[DFT (r2SCAN)] CoThC (P42/mmc, tetragonal): cell volume per atom = 16.6 Å³ per atom
[r2SCAN+rVV10] BeRbAs (P21/m, monoclinic): cell volume per atom = 27.5 Å³ per atom
[DFT (r2SCAN)] rubidium metaarsenite (Pbcm, orthorhombic): cell volume per atom = 19.9 Å³ per atom; vs measured: volume = 19.13 Å³/atom (diffraction)
[DFT (r2SCAN)] ThPtGe (F-43m): cell volume per atom = 24.2 Å³ per atom
[DFT (r2SCAN)] Pt2HfY (Pmmn, orthorhombic): cell volume per atom = 20.4 Å³ per atom
[DFT (r2SCAN)] Cu4PbCs2S4 (C2/m, monoclinic): cell volume per atom = 23.0 Å³ per atom
[r2SCAN+U+rVV10] Cu2CoI4 (P-42m): cell volume per atom = 30.1 Å³ per atom
[DFT (r2SCAN)] YCaAgTe3 (R3m, rhombohedral): cell volume per atom = 32.2 Å³ per atom